Simulation summary

[optB88-vdW] MgCr2O4 (space group Fd-3m) (remark: in its own antiferromagnetic order): magnetic moment = 0.0 μB per atom
[rev-vdW-DF2] Bi₂MnTe₄ (space group R-3m, #166) (remark: without LO-TO splitting): maximum zone-center phonon frequency (no LO-TO splitting) = 146 cm⁻¹
[PBE0] Re₄Si₇ (space group Cm, #8): calculated E_gap = 0.9 eV [observed: ReSi1.75 (alloy, triclinic, P1): band gap = 0.12 eV (298 K, indirect, optical measurements)]
[rVV10] Lu5Sn3 (space group P63/mcm): a = 8.788 Å, c-axis lattice parameter = 6.381 Å
[PBE] chalcopyrite LiInTe₂: V/N = 34 Å³/atom
[optB86b-vdW] AgTe (space group Pnma): V/N = 26 Å³/atom [observed: volume = 25.74 Å³/atom (diffraction)]
[PBE0] chrysoberyl (BeAl₂O₄), structure from r2SCAN relaxation: calculated smallest direct gap = 9.08 eV [observed: band gap = 9.0 eV (approximate value)]
[vdW-DF2] kagome metal CsTi₃Bi₅: magnetic moment = 0.0 μB per atom
[G₀W₀@PBE] trigonal Te, based on the r²SCAN-rVV10 crystal structure: calculated smallest direct gap = 0.43 eV [observed: band gap = 0.34 eV (bulk)]
[HSE06] OsGe₂ (space group C2/m, #12): calculated smallest direct gap = 0.87 eV
[PBE] alpha-ThSi2-type LaSi2 (space group I41/amd): enthalpy of formation = -0.7 eV/atom [observed: formation enthalpy = -183 kJ/mol (298 K)]
[r2SCAN+D3] CuCd(SeO₃)₂ (space group P2₁/c, #14): calculated E_gap = 1.7 eV
[vdW-DF3-opt2] PrNi (space group Cmcm): enthalpy of formation = -0.3 eV/atom [observed: formation enthalpy = -56.2 kJ/mol (298 K, high temperature calorimetry)]
[B3LYP] monazite NdPO₄: V/N = 13 Å³/atom [observed: volume = 12.14 Å³/atom (diffraction)]
[rVV10] In₂BP₃O₁₂ (space group P6₃/m, #176): enthalpy of formation = -2.2 eV/atom
[r2SCANh] Tl₆SeI₄ (space group P4/mnc, #128): enthalpy of formation = -0.7 eV/atom [observed: formation enthalpy = -609.7 kJ/mol (298 K, EMF)]
[revTPSS] LaCuOSe (space group P4/nmm, #129): enthalpy of formation = -2.0 eV/atom
[HSEsol] spinel-type K₂Hg(CN)₄: calculated E_gap = 7.5 eV
[RPBE] rock-salt SrSe (space group Fm-3m, #225): elastic tensor component C33 = 80.3 GPa, elastic tensor component C44 = 21.0 GPa, elastic tensor component C66 = 21.0 GPa
[OFR2] kesterite-type Cu₂ZnGeS₄: a = 5.280 Å, c-axis lattice parameter = 10.488 Å [observed: a = 5.342, c = 10.51 Å (X-ray diffraction)]
[r2SCAN] B1 KF: highest Γ-point phonon frequency including LO-TO splitting = 324 cm⁻¹, νLO(Γ) = 324 cm⁻¹ [observed: zone-centre LO phonon = 326 cm⁻¹ (cubic)]
[HSE06] Ni₃(BO₃)₂ kotoite (remark: in its own antiferromagnetic order): magnetic moment = 0.0 μB per atom
[HSE06+D3] Tl₂Hg₃S₄ (space group C2/c, #15): calculated E_gap = 2.2 eV [observed: optical gap = 2.05 eV (at an unstated temperature)]
[r2SCAN+D3] GdPd (space group Cmcm, #63): enthalpy of formation = -0.8 eV/atom [observed: formation enthalpy = -165.2 kJ/mol (powder, direct synthesis calorimetry)]